| crystal | space group | case | functional | remark | result | lab value |
|---|---|---|---|---|---|---|
| Pd7Li3 | No. 12 | - | PET-OMat-S (machine-learned potential) | - | V/N 14.6 Å3/atom | - |
| C6H8FNS2 | No. 76 | - | HSE06+D3 | - | V/N 10.1 Å3/atom | - |
| Li3AsO4 | P-43n | -3% biaxial strain in the (001) plane | HSE06 | - | V/N 9.8 Å3/atom | - |
| In4Al3Sb2As5 | No. 160 | -2.4% (10-10) biaxial strain, out-of-plane dimension fixed | PBEsol | - | E(ε) − E(0) 13.81 meV per atom; average in-plane stress (σxx + σyy)/2 (tensile > 0) -3.527 GPa | - |
| TaSn3Se8 | No. 164 | - | rev-vdW-DF2 | - | mass density 6.413 g cm⁻³; nearest-neighbor distance averaged over all atoms 2.705 Å; cell length a 3.766 Å; c-axis length 24.64 Å; ⟨d⟩ from the Ta site to its 6 NNs 2.662 Å | - |
| Sr2PtH4 | No. 139 | - | r²SCAN | - | directionally averaged hole effective mass (harmonic mean) 0.524 mₑ | - |
| Mg2CdS2Te | No. 36 | biaxially strained by +1.5% in the (001) plane | PET-OMAD-S+D3(BJ) (machine-learned potential) | - | V/N 25.6 Å3/atom | - |
| BeZn2Se2Te | No. 156 | biaxially strained by +0.75% in the (10-10) plane | HSE06 | - | me* 0.16 mₑ | - |
| HfIr3 | No. 221 | P = 2 GPa | BEEF-vdW | - | C44 209.3 GPa; Poisson's ratio νH in the Hill approximation 0.263; longitudinal sound velocity vl (polycrystalline) 4.923 km s⁻¹; transverse sound velocity vt of the polycrystalline aggregate 2.793 km s⁻¹; Debye temperature from elastic constants 370.3 K | - |
| Ti2NbVSi4 | No. 47 | -4.5% (010) biaxial strain, out-of-plane dimension fixed | r²SCAN | - | nearest-neighbor distance averaged over all atoms 2.427 Å; distance from silicon to the closest atom in its first coordination shell 2.401 Å; longest Si–X distance (X = first-shell neighbor) 2.866 Å | - |
| CrFe5Al2 | I4/mmm | +2.4% uniaxial strain along [001] | MS1 | - | net magnetization 0.55 μB/atom | - |
| BeCd5S4Te2 | No. 156 | - | MACE-MPA-0 (machine-learned potential) | - | lowest zone-centre optic mode frequency (negative when imaginary) 21.05 cm-1 | - |
| Cd2As3I | No. 15 | biaxially strained by +2% in the (010) plane | PBEsol | - | V/N 26.9 Å3/atom | unstrained Cd2As3I (C2/c): volume 26.35 Å³/atom (diffraction) |
| In2Ga3As3Sb2 | No. 160 | - | PET-OMAD-S (machine-learned potential) | - | lowest zone-centre optic mode frequency (negative when imaginary) 22.89 cm-1 | - |
| HfInS2 | No. 166 | - | optB88-vdW | - | heat of formation -1.40 eV per atom | - |
| Ca4Zr3O10 | No. 139 | - | PBEsol | - | imaginary refractive index (193 nm) 1.533 | - |
| Bi4S2SeTe3 | No. 44 | - | MACE-MPA-0 (machine-learned potential) | without LO-TO splitting | maximum zone-center phonon frequency (no LO-TO splitting) 211 cm-1 | - |
| In2BiSe | No. 123 | - | GAM | without LO-TO splitting | maximum zone-center phonon frequency (no LO-TO splitting) 112 cm-1 | - |
| Ga3VO7 | R3m | - | HSE06 | - | V/N 11.9 Å3/atom | - |
| Ta3Ti5 | R32 | - | r²SCAN | - | reflectance R at λ = 589 nm 59.08 %; refractive index at 589 nm 3.187; imaginary refractive index (589 nm) 3.691; refractive index at 193 nm 0.983; imaginary refractive index (193 nm) 2.436 | - |
| Co8Fe4AlSi3 | No. 221 | biaxially strained by -3% in the (001) plane | PBEsol+DMFT | - | calculated band gap 0.00 eV | - |
| Ir2Rh3Ag | No. 156 | uniaxial strain ε = +1.5% along [0001] | SCAN+rVV10 | - | N(E) within ~0.2 eV of EF 1.096 states/eV per atom; E(ε) − E(0) 2.823 meV per atom; uniaxial stress (+ tensile, − compressive) 4.443 GPa | - |
| HfS2 | P63/mmc | - | rev-vdW-DF2 | doubtful: the gap is so narrow that the bands may be crossed or inverted | calculated band gap 0.03 eV | HfS2 (hexagonal): band gap 2.0 eV (indirect) |
| PdNiGe2 | No. 11 | P = 6 GPa | PBEsol | - | V/N 14.0 Å3/atom | - |